MoCrAl [I4mm], neutral Cr vacancy, 27-atom cell, from the pure elements by PET-OMat-S (machine-learned potential) -> formation enthalpy 1.77 eV
fcc Pt by DFT (PBEsol) -> a 3.916 Å, crystallographic density D$_{x}$ 21.57 g/cc, nearest-neighbor distance averaged over all atoms 2.769 Å, minimum distance between any two atoms 2.769 Å; vs observed: a = 3.92 Å (cubic), density 21.45 g/cm³ (native platinum)
AlIn$_{2}$Ga$_{3}$As$_{6}$ [P31m, No. 157] by HSE06+D4 (remark: doubtful: it includes the strain energy of another functional's geometry) -> alloy formation enthalpy from the P3m1 parent compounds InGaAs$_{2}$ and AlGaAs$_{2}$ -5.157 meV atom⁻¹
SnHfGe2 [R3m], (11-20) surface, 8.7 Å film by DFT (PBEsol) (remark: doubtful: the cells may differ in a second way, such as a distortion that only some of them made, so their differences needn't come from the stated change) -> mean density of states in a window of roughly ±0.2 eV centred on E$_{F}$ 0.585 states/eV per atom
Al2O3 [P3121], (0001) surface, 8.3 Å film by HSE06@PBE -> EA 3.07 eV; vs observed: Al2O3 (amorphous): electron affinity 3 eV
TiSe$_{2}$, Sb on the Ti site in a sheet, 25% Sb-doped, at an in-plane biaxial strain of +3% by DFT (PBEsol) -> mean density of states in a window of roughly ±0.4 eV centred on E$_{F}$ 0.370 states/eV per atom
(010) Ti$_{2}$BC surface [P2$_{1}$/m, No. 11], t$_{film}$ = 9.1 Å by r2SCAN meta-GGA -> workfunction 3.81 eV
Fe2AsCl, Te substituting for Cl in a sheet, 11.1% Te by WC -> mean density of states in a window of roughly ±0.4 eV centred on E$_{F}$ 0.523 states/eV per atom, electron spin polarization in an energy window around E$_{F}$ 26.38 %, net spin magnetization integrated over the cell 41.98 μB, largest single-site spin moment (m$_{max}$) 2.395 μB
Pb$_{5}$S$_{4}$Te [I4/m, No. 87] by rVV10 -> calculated highest occupied to lowest unoccupied eigenvalue gap 0.196 eV
gamma′-Cu$_{3}$Al by EAM (force field) -> V/N 12.4 Å³/atom
(110) bcc Fe surface [Im-3m, No. 229], t$_{film}$ = 17.7 Å by DFT (PBEsol) -> workfunction 4.97 eV; vs observed: work function 5.05 eV (bcc, single crystal, (110) face)
Ru$_{2}$Ni$_{2}$Cu [C2/m, No. 12] by DFT (PBEsol) -> mean density of states in a window of roughly ±0.2 eV centred on E$_{F}$ 1.158 states/eV per atom
RhO2 [P42/mnm], (110) surface, 9.5 Å film by r2SCAN meta-GGA -> mean density of states in a window of roughly ±0.2 eV centred on E$_{F}$ 0.758 states/eV per atom
K2PtH4 [I4/mmm], (100) surface, 5.7 Å film by PBE0@PBE -> calculated E$_{gap}$ 5.06 eV
YPt$_{2}$Ga$_{2}$ [I4/mmm, No. 139] by PET-OMAD-S (machine-learned potential) -> V/N 17.6 Å³/atom
In$_{2}$GaP$_{2}$As [I-4m2, No. 119] by HSE06 hybrid DFT -> calculated E$_{gap}$ 1.31 eV
β-GaSe by HSE06@PBE -> calculated largest E$_{g}$ near the Fermi energy 1.637 eV, calculated highest occupied to lowest unoccupied eigenvalue gap 1.637 eV; vs observed: band gap 2.0 eV
(110) zinc-blende SnC surface, H-passivated thin film, t = 8.9 Å by DFT (PBEsol) -> EA 2.77 eV
Cs$_{3}$TlSn$_{2}$Cl$_{12}$ [P-4m2, No. 115] by PET-OMat-S (machine-learned potential) -> frequency of the highest optical mode at Γ in the computed cell 288.1 cm-1, alloy formation enthalpy from the Fm-3m parent compounds Tl$_{2}$SnCl$_{6}$ and Cs$_{2}$SnCl$_{6}$ 2.606 meV atom⁻¹
Ta$_{2}$Se$_{5}$ [Pmmn, No. 59], two-dimensional (2D) nanosheet, 2-layer by r2SCAN+rVV10 -> m$_{h}$* (harmonic average over directions) 0.513 m_e
Ga2TeSe [P3m1], sheet, 2 layers by PBE+D3+SOC -> EA 3.90 eV
TiVO$_{3}$ [R3c, No. 161] by revPBE (remark: doubtful: it includes the strain energy of another functional's geometry) -> ΔE$_{f}$ -2.54 eV/atom
(110) cubic LaH$_{2}$ surface, t$_{film}$ = 9.9 Å by revPBE+D3(BJ) -> calculated E$_{gap}$ 0.00 eV; vs observed: bulk LaH2 (Fm-3m): band gap 0 eV (a metal, no gap)
FePtPd2Ni4 [P4mm], Al substituting for Pt, 1 in 4 by r2SCAN meta-GGA -> mean density of states in a window of roughly ±0.4 eV centred on E$_{F}$ 0.843 states/eV per atom, electron spin polarization in an energy window around E$_{F}$ -58.48 %, net spin magnetization integrated over the cell 26.99 μB, largest single-site spin moment (m$_{max}$) 3.280 μB